Calculated properties

| Crystal | Symmetry | System | Theory | Remark | Result | lab value |
|---|---|---|---|---|---|---|
| strontium manganese platinum phosphide Sr₂MnPt₇P₃ | F222 | boron replacing phosphorus (4-fold site), on 1 of 6 sublattice sites | r2SCAN meta-GGA | - | unit-cell edge length a 5.739 angstrom; b-axis lattice constant 5.751 angstrom; c-axis lattice parameter 26.91 angstrom; ⟨d_NN⟩ (dopant site, 4-fold coordination) 2.178 angstrom; ΔV_atom/V_atom -2.129 % | - |
| AsLaNZn | P6₃mc | (112̄0) slab, film thickness 6.0 Å | HSE06 hybrid DFT | - | work function φ 4.2 eV | - |
| La₈P₃Se₅ | R3̄m | neutral phosphorus-on-selenium antisite (site 3 of 3), 32-atom cell, chemical potentials of the pure elements | HSE06 hybrid DFT | doubtful: it includes the strain energy of another functional's geometry | formation energy 0.9 eV | - |
| thallium bismuth telluride Tl₅BiTe₄ | C2/m | (1 0 0) slab, film thickness 9.6 Å | HSE06 hybrid DFT | - | calculated E_g (direct) 1.131 eV | - |
| IrAl₃ intermetallic | P6₃/mmc | indium replacing aluminum (3-fold site), x_In = 4.17% | r2SCAN meta-GGA | - | unit-cell edge length a 4.305 angstrom; c-axis lattice parameter 7.741 angstrom; ⟨d_NN⟩ (dopant site, 3-fold coordination) 2.605 angstrom; ΔV_atom/V_atom 1.573 % | - |
| orthorhombic Ge₂Sr | - | neutral germanium-site vacancy (site 1 of 3), supercell size: 24 atoms, chemical potential limit: Ge-rich | GGA-PBEsol | - | formation energy 1.2 eV | - |
| iridium antimonide IrSb₂ | P2₁/c | (0 1 0) slab, film thickness 6.6 Å | r2SCAN meta-GGA | - | surface energy 1.1 J m⁻² | - |
| MoRu₆ intermetallic | C2/m | (0 0 1) slab, film thickness 11.9 Å | HSE06 hybrid DFT | - | near-Fermi-level density of states (DOS, window half-width ≈ 0.2 eV) 0.813 states/eV per atom | - |
| MgBrAt | C2/m | sheet, 1 layer | rVV10 | - | conduction-band effective mass 0.25 m0 | - |
| SrPt4P6 | C2/c | La substituting for Sr, 1 in 4 | GGA-PBEsol | - | substitution energy E_sub -0.4 eV | - |
| Mo₄S₅Se₂Te | - | neutral tellurium-on-selenium antisite (site 2 of 2) in a sheet, 36-atom supercell | HSE06 hybrid DFT | - | calculated maximum gap around the Fermi energy 2.064 eV; calculated E_LUMO − E_HOMO 2.064 eV | - |
| Ag2CdGeS4 | Pna21 | - | SOGGA | doubtful: it includes the strain energy of another functional's geometry | ΔH_f -0.3 eV atom⁻¹ | - |
| sodium lithium beryllium arsenide NaLiBe₂As₂ | P3̄m1 | neutral interstitial beryllium, 54-atom cell, chemical potentials of the pure elements | rMS-RPBEl | doubtful: it includes the strain energy of another functional's geometry | formation energy 2.9 eV | - |
| scandium zirconium nitride ScZr₅N₆ | C2/m | tin replacing zirconium (site 3 of 3), on 1 of 15 sublattice sites | r2SCAN meta-GGA | - | near-Fermi-level density of states (DOS, window half-width ≈ 0.4 eV) 0.286 states/eV per atom | - |
| Zn4InGaMg2 | P-1 | - | HSE06 hybrid DFT | - | near-Fermi-level density of states (DOS, window half-width ≈ 0.4 eV) 0.293 states/eV per atom; excess enthalpy over a mechanical mixture of C2/m Zn₂GaMg and C2/m Zn₂InMg 5.957 meV/atom | - |
| scandium molybdenum nitride Sc₇MoN₈ | P4/mmm | well-separated dopants | BEEF-vdW | doubtful: it includes the strain energy of another functional's geometry | pair interaction energy E_int (negative values indicate attraction) -0.118 eV | - |
| lanthanum yttrium indium selenide La₂YIn₃Se₆ | C2/m | - | r2SCAN meta-GGA | - | ΔH_f -1.5 eV atom⁻¹ | - |
| niobium rhodium indium antimonide Nb₂Rh₂InSb | I4̄2d | (1 1 0) slab, film thickness 4.3 Å | PET-OMAD-S (machine-learned potential) | - | surface energy 1.8 J m⁻² | - |
| lithium niobium oxide Li₃NbO₄ | Pmn2₁ | (0 1 0) slab, film thickness 11.2 Å | mBEEF | - | E_vac − E_CBM 1.1 eV | - |
| TiTa8 | I4/mmm | - | r2SCAN meta-GGA | - | unit-cell edge length a 9.886 angstrom; c-axis lattice parameter 3.301 angstrom; density ρ 15.39 g/cm^3; avg. NN distance r_NN 2.848 angstrom; shortest interatomic distance d_min 2.844 angstrom | - |
| Hf₆MnSn₂ intermetallic | P6̄2m | neutral hafnium-site vacancy (13-fold site), 27-atom cell, chemical potentials of the pure elements | r2SCAN+rVV10+SOC | doubtful: it includes the strain energy of another functional's geometry | formation energy 2.5 eV | - |
| CaMg3O4 | Pmmm | F substituting for O (site 2 of 3), 1 in 16 | HSE06 hybrid DFT | - | calculated maximum gap around the Fermi energy 4.993 eV; calculated E_LUMO − E_HOMO 0.000 eV | - |
| titanium nickel silicide TiNiSi₄ | C2/m | neutral silicon-site vacancy (next to 4 Ni and 6 Si), 36-atom cell, chemical potentials of the pure elements | r2SCAN meta-GGA | - | formation energy 1.0 eV | - |
| cinnabar-type HgO | - | palladium replacing mercury, on 1 of 12 sublattice sites | HSE06 hybrid DFT | - | calculated maximum gap around the Fermi energy 1.632 eV; calculated E_LUMO − E_HOMO 1.632 eV | undoped HgO (Pnma): band gap = 2.2 eV (at an unstated temperature) |